MgYAlGe2 in P3m1 by r²SCAN -> density of states within about 0.2 eV of the Fermi level 0.127 states/eV per atom
δ-Pd2Al3 in P-3m1 by HSE12s -> density of states within about 0.2 eV of the Fermi level 0.208 states/eV per atom
LaW2Al4 in I4/mmm by WC -> density of states within about 0.2 eV of the Fermi level 0.526 states/eV per atom
YPd₅Te in P4/mmm by HSE06 -> density of states within about 0.2 eV of the Fermi level 0.222 states/eV per atom
Mn₂IrGe in P4/mmm by HSE03 -> density of states within about 0.2 eV of the Fermi level 0.414 states/eV per atom, spin polarisation near the Fermi level -11.49 %, largest spin moment on one atom 4.089 μB
Si₄C₃Ge in P4̄3m, (001) biaxial strain, ε = -3% by LDA (remark: doubtful: the k-mesh, or the interpolation on it, may be too coarse) -> density of states within about 0.2 eV of the Fermi level 0.141 states/eV per atom
NbAl7 in Fm-3m by WC -> density of states within about 0.2 eV of the Fermi level 0.584 states/eV per atom
ScFeO₃ in Amm2 by PBEsol (remark: not the ground state) -> density of states within about 0.2 eV of the Fermi level 0.386 states/eV per atom, spin polarisation near the Fermi level -39.87 %, largest spin moment on one atom 3.291 μB [experiment: ScFeO3 (R3c): ordered moment = 3.71 μB (for Fe, 5 K, neutron powder diffraction)]
Sc2SbTe in R-3m by LDA -> density of states within about 0.2 eV of the Fermi level 0.498 states/eV per atom, mean Fermi velocity 5.114 10⁵ m/s
MnRhPtAl in F4̄3m, using the MnCoPtAl cell parameters by LDA -> density of states within about 0.2 eV of the Fermi level 0.503 states/eV per atom, mean Fermi velocity 4.114 10⁵ m/s, spin polarisation near the Fermi level -28.07 %, largest spin moment on one atom 3.560 μB
Ta2Ru in P4/mmm by PBEsol -> density of states within about 0.2 eV of the Fermi level 0.830 states/eV per atom, Drude plasma energy (mean over directions) 3.978 eV, Drude plasma energy (in the basal plane) 4.356 eV, Drude plasma energy (along c) 3.087 eV, resistivity times mean free path, ρλ (mean over directions) 12.66 10⁻¹⁶ Ω m², resistivity times mean free path, ρλ (in the basal plane) 10.51 10⁻¹⁶ Ω m²
AgTi in Cmme, using the MgTi cell parameters by PBEsol -> density of states within about 0.2 eV of the Fermi level 0.861 states/eV per atom, mean Fermi velocity 2.289 10⁵ m/s, Drude plasma energy (mean over directions) 3.972 eV, resistivity times mean free path, ρλ (mean over directions) 13.02 10⁻¹⁶ Ω m²
ZrRuCoGa in F4̄3m by r2SCAN-L -> density of states within about 0.2 eV of the Fermi level 0.130 states/eV per atom
Sr₂Ru₄Ge₂AsP in Amm2, (100) biaxial strain, ε = +2% by PBEsol (remark: doubtful) -> density of states within about 0.2 eV of the Fermi level 0.452 states/eV per atom
Y₂CuIn in Fm3̄m by MS0 -> density of states within about 0.2 eV of the Fermi level 0.645 states/eV per atom, mean Fermi velocity 3.250 10⁵ m/s
ScHfAl in P4/nmm, using the ScHfSn cell parameters by LDA -> density of states within about 0.2 eV of the Fermi level 0.989 states/eV per atom
Sc₂SbBi in P6₃/mmc, at 1.5 GPa by vdW-DF-cx -> density of states within about 0.2 eV of the Fermi level 0.226 states/eV per atom
TaNb₂Mo₃ in P4/mmm, using the TaW₂Mo₃ cell parameters by WC -> density of states within about 0.2 eV of the Fermi level 0.566 states/eV per atom
GeB in Iba2 by PBEsol -> density of states within about 0.2 eV of the Fermi level 0.143 states/eV per atom
NbRuCo₂ in P4/mmm, using the VRuCo₂ cell parameters by LDA (VWN) -> density of states within about 0.2 eV of the Fermi level 0.907 states/eV per atom, mean Fermi velocity 3.734 10⁵ m/s, largest spin moment on one atom 0.000 μB
BaPdAgCd in R3m, on the lattice of BaPdAgIn by WC -> density of states within about 0.2 eV of the Fermi level 0.447 states/eV per atom, mean Fermi velocity 6.135 10⁵ m/s
ScGe in Pnma by r²SCAN -> density of states within about 0.2 eV of the Fermi level 0.425 states/eV per atom
ZnLa2N2 in I4/mmm by r2SCAN+D3(BJ) -> density of states within about 0.2 eV of the Fermi level 0.337 states/eV per atom
MnIr7 in Fm-3m by PBEsol (remark: not the ground state) -> density of states within about 0.2 eV of the Fermi level 0.911 states/eV per atom, spin polarisation near the Fermi level 23.93 %, shear modulus (Hill average) 235.7 GPa, Young's modulus (Hill average) 575.7 GPa, elastic constant C11 587.7 GPa, elastic constant C12 223.0 GPa